First-principles data

A neutral O vacancy in BaCuSi2O6 [I4/mmm] was studied in r²SCAN, where its net magnetic moment of the vacancy supercell relative to the pristine supercell equals 0.00 μ_B.

YPtSb [F-43m] was studied in HSE06, where its theoretical minimum direct band gap equals 0.79 eV and its theoretical band gap in the presence of spin-orbit coupling equals 0.57 eV. In the lab, it shows a band gap of 0.16 eV (high-temperature resistivity).